crystal  symmetry  system  method  remark  result  experimental value
(0001) NaMo$_{3}$S$_{3}$ surface  P6$_{3}$/m  d$_{slab}$ = 11.1 Å  DFT (PBE)  -  nearest-neighbor distance averaged over all atoms 2.545 angstrom; film thickness (nucleus to nucleus) 8.889 angstrom; shortest interatomic distance 2.458 angstrom  -
tetragonal barium tetrafluorostannate  -  two-dimensional structure, 2-layer stack  rev-vdW-DF2  -  nearest-neighbor distance averaged over all atoms 2.345 angstrom; z$_{max}$ − z$_{min}$ of the atomic positions 19.33 angstrom; mean layer spacing 11.01 angstrom  -
B3 titanium carbide  -  As dopant on a C site, 1 in every 16 substituted  PW91  doubtful  M$_{tot}$ per cell 0.440 μB; largest single-site spin moment (m$_{max}$) 0.037 μB  -
ordered Ta$_{0.75}$Nb$_{0.25}$C  P-6m2  O dopant on a C site (next to 5 Ta), 1 in every 16 substituted  DFT (PBE)  -  mean density of states in a window of roughly ±0.4 eV centred on E$_{F}$ 0.441 states/eV per atom  -
TiIrO4  Cmmm  (100) surface, 9.6 Å film  DFT (PBEsol)  -  mean density of states in a window of roughly ±0.2 eV centred on E$_{F}$ 0.619 states/eV per atom  -
Si$_{2}$CGe  R3m  B dopant on a C site, 1 in every 7 substituted  DFT (PBEsol)  -  mean density of states in a window of roughly ±0.4 eV centred on E$_{F}$ 0.175 states/eV per atom  -
TiCrC2  R-3m  P substituting for C, 1 in 14  DFT (PBE)  doubtful  energy of substitution 0.1 eV  -
(110) Heusler VCo$_{2}$Si surface  -  d$_{slab}$ = 6.0 Å  DFT (PBE)  -  net magnetization 0.1 μB/atom  -
ZrTiSi$_{2}$Ge$_{2}$  P2  Hf dopant on a Zr site (next to 6 Ge and 4 Si), 1 in every 4 substituted  DFT (PBEsol)  -  length of lattice vector a 6.149 angstrom; lattice parameter b 5.009 angstrom; lattice parameter c 6.159 angstrom; ⟨d$_{NN}$⟩ (dopant site, 10-fold coordination) 2.793 angstrom; atomic volume change ΔΩ/Ω$_{0}$ -0.368 %  -
(100) MnGaGe surface  P4/nmm  d$_{slab}$ = 7.9 Å  DFT (PBEsol)  -  net magnetization 0.9 μB/atom  -
(010) ordered Cd$_{0.6}$Zn$_{0.4}$S surface  Cm  d$_{slab}$ = 8.1 Å  r²SCAN+D3(BJ)  doubtful: it includes the strain energy of another functional's geometry  surface energy σ 0.6 J/m^2  -
Sn$_{3}$Ge$_{2}$Si  P3m1  -  DFT (PBE)  -  length of lattice vector a 4.348 angstrom; lattice parameter c 10.77 angstrom  -
(001) rock-salt aluminum arsenide surface  -  d$_{slab}$ = 7.9 Å  LDA (VWN)  -  mean density of states in a window of roughly ±0.2 eV centred on E$_{F}$ 0.546 states/eV per atom  -
ordered Mg$_{0.25}$Zn$_{0.75}$O  P3m1  Ag dopant on a Zn site (site 4 of 6), 16.7% Ag substitution  LAK  -  computed largest eigenvalue gap in the neighborhood of the Fermi level 0.687 eV; computed energy of the lowest unoccupied state relative to the highest occupied state 0.000 eV  Mg0.25Zn0.75O (alloy, P63mc): band gap 3.83 eV (film, optical absorption)
(0001) CdIn$_{3}$ surface  P6$_{3}$/mmc  d$_{slab}$ = 13.5 Å  PBE+D3(BJ)  doubtful: it includes the strain energy of another functional's geometry  surface energy σ 0.6 J/m^2  -
(110) ordered Ge$_{0.5}$Si$_{0.5}$O$_{2}$ surface  C222$_{1}$  d$_{slab}$ = 14.9 Å  rSCAN  -  ionization energy 8.7 eV  -
ScGe$_{2}$SbS$_{5}$  P3m1  two-dimensional structure, layer count 1  HSE06 hybrid DFT  -  computed lowest direct bandgap 1.165 eV  -
CeNi$_{2}$GaAs  I4mm  -  MACE-MPA-0 (machine-learned potential)  -  atomic volume 17 Å³ per atom  -
ordered Sn$_{0.75}$Si$_{0.25}$S$_{2}$  -  neutral Si-on-Sn antisite defect (site 1 of 2) in a sheet, 24 atoms/cell  DFT-LDA  -  electron affinity χ 5.7 eV  -
(001) B20 RuGe surface  P2$_{1}$3  d$_{slab}$ = 4.8 Å  SevenNet-0 (machine-learned potential)  -  surface energy σ 1.0 J/m^2  -
behierite (BTaO$_{4}$)  -  -  DFT (PBE)  -  computed lowest direct bandgap 3.651 eV  -
SrCaF4  P4/mmm  Bi substituting for Ca, 1 in 4  DFT (PBE)  -  length of lattice vector a 4.101 angstrom; lattice parameter c 5.718 angstrom; ⟨d$_{NN}$⟩ (dopant site, 8-fold coordination) 2.594 angstrom; atomic volume change ΔΩ/Ω$_{0}$ 4.230 %  -
NbMoSe$_{4}$  P-6m2  W dopant on a Mo site, 1 in every 4 substituted  PBE+D3(BJ)  -  energy of substitution 0.4 eV  -
HfZrTiN$_{3}$  C2  C dopant on a N site (site 3 of 3), 1 in every 15 substituted  DFT (PBEsol)  -  energy of substitution 1.8 eV  -
CrNbSeS3  -  sheet  DFT (PBEsol)  doubtful  electron work function 5.4 eV  -
MnFe$_{3}$Ni$_{2}$  P4/mmm  Cu dopant on a Ni site, 12.5% Cu substitution  DFT (PBE)  doubtful  mean density of states in a window of roughly ±0.4 eV centred on E$_{F}$ 0.942 states/eV per atom; near-E$_{F}$ spin polarization -10.91 %; M$_{tot}$ per cell 24.87 μB; largest single-site spin moment (m$_{max}$) 2.633 μB  -
ZrSiC$_{2}$  R3m  -  DFT (PBEsol)  -  E$_{form}$ 0.0 eV per atom  -
SnGe$_{9}$Si$_{2}$  P3m1  Bi dopant on a Sn site, 1 in every 4 substituted  DFT (PBEsol)  -  computed energy of the lowest unoccupied state relative to the highest occupied state 0.000 eV  -
Sc$_{2}$In$_{2}$AlN$_{5}$  R3m  neutral In-on-Al antisite defect, 40 atoms/cell  DFT (PBEsol)  -  mean outward NN displacement Δr around the defect 0.110 angstrom; greatest distance moved by any host atom 0.115 angstrom  -
(110) Ru$_{2}$PtNi surface  Pmmm  d$_{slab}$ = 6.5 Å  optB86b-vdW  -  mean density of states in a window of roughly ±0.2 eV centred on E$_{F}$ 1.528 states/eV per atom  -
Cu$_{2}$Al$_{3}$  P-1  neutral Cu vacancy, supercell of 35 atoms, under copper-rich conditions  r2SCAN meta-GGA  doubtful: it includes the strain energy of another functional's geometry  formation enthalpy 0.9 eV  -
cubic cesium cadmium bromide  -  -  PET-OMat-S (machine-learned potential)  -  speed of sound (longitudinal, polycrystalline) 2.990 km/s; transverse acoustic velocity v$_{T}$ in polycrystalline form 1.592 km/s; Debye temperature derived from elastic moduli 161.1 K  -